First-principles data

r2SCAN meta-GGA predicts that SrPtP [I41md, No. 109] has a computed electronic band gap of 0.00 eV.
HSE06 hybrid DFT predicts that SeO2 [P212121] has a computed electronic band gap of 4.80 eV.
HSE06 hybrid DFT predicts that Ba4SbAsO [I4mm] has a computed electronic band gap of 1.20 eV.
HSE06 hybrid DFT gives KAg2SbS4 [I-42m, No. 121] a computed electronic band gap of 1.41 eV.
HSE06 hybrid DFT predicts that TaI3F6 [P1, No. 1] has a computed electronic band gap of 2.34 eV.
In experiments on Bi2O3 (P21/c), the band gap is 2.8 eV (approximate). HSE06 hybrid DFT predicts that HP-Bi2O3 has a computed electronic band gap of 2.58 eV.
DD-r²SCANH with spin-orbit coupling predicts that Pb2InSbO6 [R3, No. 146] has a computed electronic band gap of 3.54 eV.
HSE06 hybrid DFT gives Sr2(BN2)(N3) [R-3m, No. 166] a computed electronic band gap of 3.32 eV.
HSE06 hybrid DFT predicts that BiTeF [P3m1] has a computed electronic band gap of 1.54 eV.
Experimentally, CuZn (Pm-3m) has a band gap of 0 eV (metallic, no gap). r2SCAN meta-GGA gives CuZn [Pnma, No. 62] a computed electronic band gap of 0.00 eV.
In the lab, Ag2Se (P212121) shows a band gap of 0.08 eV (293 K). HSE06 hybrid DFT gives Ag2Se [P63/mmc] a computed electronic band gap of 0.00 eV.
r2SCAN meta-GGA predicts that KMgCl3 [P4/mbm, No. 127] has a computed electronic band gap of 5.47 eV.
In experiments on Cs3Sb2Br9 (P-3m1), the optical gap is 2.52 eV (powder, absorption edge). HSE06 hybrid DFT predicts that Cs3Sb2Br9 [P-3m1, No. 164] has a computed electronic band gap of 2.38 eV.
HSE06 hybrid DFT gives LuCuO2 [P63/mmc] a computed electronic band gap of 3.91 eV.
r2SCAN meta-GGA predicts that WCoP [P4/nmm, No. 129] has a computed electronic band gap of 0.00 eV.
r²SCAN+rVV10 predicts that KHf2S4 [P2/m] has a computed electronic band gap of 0.00 eV.